Calculated properties

ordered HgSe0.75S0.25 in P-4m2, (100) surface
functional: r2SCAN+rVV10
E_surf: 0.32 J m⁻²

Ti3Sn7O20 in Cmmm
functional: r2SCANh
ε(0): 20.7

HfSbTe in Immm
functional: DFT-r2SCAN
atomic volume: 25.4 A^3/atom

CdCr2Te4 in Fd-3m
functional: DFT-r2SCAN
largest local moment: 3.18 μ_B
magnetic polarization J: 0.35 T
ferromagnetic stabilization energy relative to the lowest competing magnetic order: 18 meV per magnetic atom

SrCuSF in P4/nmm
functional: the Bethe-Salpeter equation for an X-ray absorption spectrum (on r2SCAN's bands)
BSE-calculated cross-section σ at the first peak of the sulfur K-edge NEXAFS spectrum: 0.20 Mb

LiSrSb in Pnma
functional: strained cells' stresses (r2SCAN+rVV10)
AMSET input longitudinal modulus: 76 GPa

LiCu2Ge in Fm-3m
functional: DFT-r2SCAN
mass density: 6.91 g/cm³
decomposition energy ΔEd (compound minus competing phases): 16 meV atom⁻¹
cohesive energy: 3.48 eV per atom
DOS at EF: 0.23 per eV per atom

La4ThSb5 in I4/m, (310) surface
functional: DFT-PBEsol
vacuum work function: 3.63 eV

Na3CuO2 in P42/mnm, (110) surface
functional: DFT-r2SCAN
E_vac − E_VBM: 3.09 eV

Nb2NiSi2 in P4/mbm
functional: DFT-r2SCAN
min. mode Gruneisen parameter at Γ (wavenumbers over 50 cm⁻¹): 1.41
mode Grüneisen parameter γi for the highest zone-centre optical mode: 1.41
slope of wavenumber versus pressure for the highest mode at the Brillouin zone centre: 3.62 cm⁻¹ per GPa
maximum zone-center phonon frequency without the nonanalytic correction: 520 cm-1
pressure derivative of the highest Raman-active phonon frequency: 3.62 cm⁻¹ per GPa
B (hydrostatic compression): 202 GPa

Y2CuGaGe2 in Imm2
functional: DFT-r2SCAN
incompressibility: 94 GPa

Sc2S in P4/nmm
functional: DFT-r2SCAN
spin polarization P of the electric current (P < 0 for minority spin): 12 %
minimum plasma frequency over all directions: 2.12 eV
ħω_p (largest principal component): 3.16 eV
ρ × λ: 23.6 10⁻¹⁶ Ω m²
ρ × λ (best axis): 19.7 10⁻¹⁶ Ω m²
highest ρλ among the transport axes: 39.2 10⁻¹⁶ Ω m²

Dy3Sc2S7 in C2/m
functional: DFT-r2SCAN
minimum over directions of the phonon-limited resistivity ρ at room temperature (r2SCAN, with SOC correction if any): 35.17 μΩ cm

BiZn2VO6 in Pnma
functional: DFT-r2SCAN
clamped-ion permittivity ε∞ computed with the r2SCAN functional: 4.46

BaPbHf2O6 in R3, (02-21) surface
functional: DFT-r2SCAN
E_surf: 1.26 J m⁻²

HfVB4 in P6/mmm
functional: Eliashberg theory (on r2SCAN's linear response, with PBEsol's spin-orbit correction)
r2SCAN electronic specific heat coefficient γ, including any spin-orbit correction: 5.71 mJ/(mol K²)
r2SCAN superconducting critical temperature from the anisotropic Eliashberg equations with any spin–orbit coupling (SOC) correction applied: 0.3 K
λep: 0.35
isotropic Eliashberg Tc (r2SCAN, SOC-corrected where applicable): 0.2 K
London magnetic penetration depth of the defect-free crystal (r2SCAN plus any SOC correction): 40 nm
r2SCAN superconducting coherence length in the clean limit, including any spin-orbit correction: 3090 nm

hexagonal ε-NbN, (10-11) surface
functional: DFT-r2SCAN
E_surf: 1.54 J m⁻²

Hg2CdTeSe2 in I-4m2
functional: DFT-HSE06
computed smallest valence-to-conduction band separation at the same k-point: 0.23 eV

chalcopyrite ZnSnP2
functional: Boltzmann equation in r2SCAN
coherence fraction κC/(κP + κC) at room temperature from r2SCAN BTE calculations: 0.45 %
lattice thermal conductivity anisotropy ratio κ_max/κ_min at room temperature (BTE, r2SCAN): 1.03
lowest directional κL at room temperature (r2SCAN, phonon BTE): 38.09 W/m-K
average relative linewidth ⟨Γ/ω⟩ at room temperature from the r2SCAN phonon Boltzmann equation: 0.36 %
orientation-averaged phonon thermal conductivity at room temperature from r²SCAN Boltzmann transport calculations: 38.44 W/m-K
experiment: thermal conductivity 4.2 W/(m K) (polycrystal, 300 K, flash thermal diffusivity)

Eu2Ni2SiC in Immm
functional: DFT-r2SCAN
atomic volume: 18.0 A^3/atom

Ti5Ir3 in P4/mmm
functional: DFT-r2SCAN
shear modulus G: 76 GPa
Young's modulus: 202 GPa

Ba2La4CuPtO10 in Cmmm
functional: r2SCAN+U
frequency of the softest optical mode at the Brillouin-zone center: 75 cm-1

KLuO2 in R-3m
functional: r2SCANh
computed VBM–CBM gap: 5.21 eV

CuNbTe2 in P21/m
functional: DFT-r2SCAN
magnetic moment per atom: 0.00 μ_B/atom

Pd4Au in I4/m
functional: r2SCAN, from the Fermi surface
directionally averaged Drude plasma energy: 5.14 eV

Sc4Ga2O in I4/mmm
functional: DFT-r2SCAN
E_form: -1.34 eV per atom

Rb2HfS3 in Pnma
functional: r2SCAN+rVV10
E_form: -1.74 eV per atom

BaO3 in Aea2
functional: PBE0
computed smallest valence-to-conduction band separation at the same k-point: 5.08 eV
mass density: 4.53 g/cm³
decomposition energy ΔEd (compound minus competing phases): 91 meV atom⁻¹

ordered Mg0.8Zn0.2O in C2/m
functional: DFT-r2SCAN
E_form: -2.71 eV per atom

LiSrBi in Pnma
functional: DFT-r2SCAN
magnetic moment per atom: 0.00 μ_B/atom

LaCu2In2 in P4/nmm, (103) surface
functional: r2SCAN+rVV10
vacuum work function: 3.94 eV

Gd3GaO6 in Cmc21
functional: DFT-r2SCAN
computed VBM–CBM gap: 4.14 eV